DFT results

Formula & Space group & System & Method & Result & experimental value \\
\hline
monoclinic tungsten(VI) oxide & P2₁/c & - & PBE & lattice constant a 7.740 Å; lattice constant b 7.552 Å; lattice constant c 7.859 Å; density 6.705 g/cm³; mean distance to the nearest neighbour 1.820 Å; β of the conventional cell 90.00 ° & a = 7.297, b = 7.528, c = 7.68 Å (monoclinic, powder, P21/n setting, XRD Rietveld refinement, on the paper's own axes), density = 7.2 g/cm³ (monoclinic) \\
Cr₉IrPt₂Sc₂ & Cmcm & - & PBE & lattice constant a 12.49 Å; lattice constant b 7.717 Å; lattice constant c 8.365 Å & - \\
B₂CdCo₂O₇ & R3c & - & PBE+U & lattice constant a 4.962 Å; lattice constant c 47.12 Å & - \\
ordered Sn₀.₂₅Si₀.₇₅O₂ & C2 & +3% uniaxial strain along [010] & PBEsol & lattice constant a 7.223 Å; lattice constant b 7.391 Å; lattice constant c 7.239 Å; density 2.844 g/cm³; mean distance to the nearest neighbour 1.651 Å; shortest distance from O to its first shell of neighbours 1.617 Å & - \\
Ba3GaPO7 & P63mc & - & PBE & lattice constant a 5.969 Å; lattice constant c 14.38 Å; density 4.676 g/cm³; mean distance to the nearest neighbour 1.889 Å & - \\
CaZn2P2 & P-3m1 & -0.75% biaxial strain in the (11-20) plane & PBEsol & lattice constant a 3.968 Å; lattice constant c 6.682 Å; density 4.219 g/cm³; mean distance to the nearest neighbour 2.492 Å; shortest distance from Zn to its first shell of neighbours 2.397 Å; longest distance from Zn to its first shell of neighbours 2.492 Å & unstrained CaZn2P2 (CaAl2Si2 type, P-3m1): a = 4.038, c = 6.836 Å (X-ray diffraction) \\
manganese aluminum boride MAB phase & Cmmm & - & PBE & lattice constant a 2.893 Å; lattice constant b 11.07 Å; lattice constant c 2.830 Å; density 5.807 g/cm³; mean distance to the nearest neighbour 2.007 Å; shortest distance from Al to its first shell of neighbours 2.281 Å & a = 2.921, b = 11.071, c = 2.897 Å (single crystal, 296 K, single-crystal X-ray diffraction, on the paper's own axes) \\
AgNbO3 & P4/mbm & +1% biaxial strain in the (001) plane & PBEsol & lattice constant a 5.550 Å; lattice constant c 3.932 Å; density 6.822 g/cm³; mean distance to the nearest neighbour 2.089 Å; shortest distance from O to its first shell of neighbours 1.966 Å; longest distance from O to its first shell of neighbours 2.005 Å & unstrained AgNbO3 (phase not stated): density = 6.8 g/cm³ (theoretical (X-ray) density); unstrained AgNbO3 (tetragonal P4/mbm): a = 5.582, c = 3.959 Å (733 K) \\
ZrTi2NbSi8 & Pm & - & r²SCAN & lattice constant a 7.138 Å; lattice constant b 3.599 Å; lattice constant c 7.239 Å; density 4.649 g/cm³; mean distance to the nearest neighbour 2.512 Å; β of the conventional cell 104.3 ° & - \\
LaBiAl2O6 & P4/mmm & - & PBE & lattice constant a 3.804 Å; lattice constant c 7.597 Å; density 7.521 g/cm³; mean distance to the nearest neighbour 2.056 Å & - \\
BrClInK & P4mm & - & PBEsol & lattice constant a 3.808 Å; lattice constant c 7.693 Å; density 4.008 g/cm³; mean distance to the nearest neighbour 3.247 Å; shortest distance from In to its first shell of neighbours 3.310 Å; longest distance from In to its first shell of neighbours 4.012 Å & - \\
C₂Nb₂Sr & P2/m & - & r²SCAN & lattice constant a 5.033 Å; lattice constant b 3.269 Å; lattice constant c 5.804 Å; density 5.614 g/cm³; mean distance to the nearest neighbour 2.217 Å; β of the conventional cell 112.9 ° & - \\
HgNa₃ & Fm3̄m & at 6 GPa & PBEsol & lattice constant a 7.001 Å; density 5.218 g/cm³; mean distance to the nearest neighbour 3.031 Å; shortest distance from Na to its first shell of neighbours 3.031 Å; longest distance from Na to its first shell of neighbours 3.031 Å; change in volume -21.40 % & HgNa3 (α, Na3As type, P63/mmc) at ambient pressure: density = 3.56 g/cm³ (307 K, X-ray density from lattice parameters) \\
AlAs₂B₃N₆ & P3m1 & - & r²SCAN+D3(BJ) & lattice constant a 2.646 Å; lattice constant c 21.14 Å; density 3.798 g/cm³; mean distance to the nearest neighbour 1.755 Å; shortest distance from B to its first shell of neighbours 1.528 Å; longest distance from B to its first shell of neighbours 1.528 Å & - \\
B20 cobalt monosilicide & - & +1.6% biaxial strain in the (111) plane & PBEsol & lattice constant a 4.417 Å; density 6.710 g/cm³; mean distance to the nearest neighbour 2.307 Å; shortest distance from Si to its first shell of neighbours 2.277 Å; longest distance from Si to its first shell of neighbours 2.765 Å; strain normal to the (111) plane -1.121 % & unstrained CoSi (B20, P213): density = 6.5 g/cm³; unstrained CoSi (FeSi type (B20), P213): a = 4.447 Å (X-ray diffraction) \\
CdSnO3 & C2/m & -1% biaxial strain in the (010) plane & PBEsol & lattice constant a 13.80 Å; lattice constant b 3.312 Å; lattice constant c 6.254 Å; density 6.726 g/cm³; mean distance to the nearest neighbour 2.043 Å; shortest distance from Sn to its first shell of neighbours 1.963 Å & unstrained CdSnO3 (perovskite type, Pnma): density = 7.615 g/cm³ (X-ray cell volume) \\
Nb2O5 & Pmmn & -2% uniaxial strain along [001] & PBEsol & lattice constant a 3.827 Å; lattice constant b 12.95 Å; lattice constant c 3.874 Å; density 4.597 g/cm³; mean distance to the nearest neighbour 1.869 Å; shortest distance from Nb to its first shell of neighbours 1.802 Å & unstrained Nb2O5 (phase not stated): density = 4.47 g/cm³ (given as specific gravity) \\
As₄GeSiSn & P2 & -1.5% biaxial strain in the (001) plane & PBE & lattice constant a 5.358 Å; lattice constant b 11.17 Å; lattice constant c 5.747 Å; density 5.013 g/cm³; mean distance to the nearest neighbour 2.468 Å; shortest distance from Ge to its first shell of neighbours 2.488 Å & - \\
CrSiTe3 & - & sheet & PBEsol & lattice constant a 6.722 Å; mean distance to the nearest neighbour 2.519 Å; height between the outermost atoms 3.406 Å & - \\
Co₃Mn₃Ni₄ & P4mm & - & PBE & lattice constant a 2.475 Å; lattice constant c 17.93 Å; density 8.719 g/cm³; mean distance to the nearest neighbour 2.471 Å & - \\
AlGaO₃ & R32 & R32 order with 75% unlike pairs & PBEsol & lattice constant a 4.894 Å; lattice constant c 13.23 Å; density 5.254 g/cm³; mean distance to the nearest neighbour 1.897 Å & - \\
NbO₅W & I4mm & - & PBEsol & lattice constant a 5.241 Å; lattice constant c 9.330 Å; density 4.622 g/cm³; mean distance to the nearest neighbour 1.873 Å; shortest distance from Nb to its first shell of neighbours 1.902 Å; longest distance from Nb to its first shell of neighbours 1.936 Å & - \\
Cu6SbAsSe8 & Amm2 & +0.75% biaxial strain in the (001) plane & r²SCAN & lattice constant a 7.990 Å; lattice constant b 8.003 Å; lattice constant c 11.09 Å; density 5.667 g/cm³; mean distance to the nearest neighbour 2.412 Å; shortest distance from As to its first shell of neighbours 2.481 Å & - \\
FeTe₂Zn & P4̄m2 & +3.6% biaxial strain in the (001) plane & rev-vdW-DF2 & lattice constant a 4.186 Å; lattice constant c 5.891 Å; density 6.055 g/cm³; mean distance to the nearest neighbour 2.672 Å; shortest distance from Te to its first shell of neighbours 2.672 Å; longest distance from Te to its first shell of neighbours 2.672 Å & - \\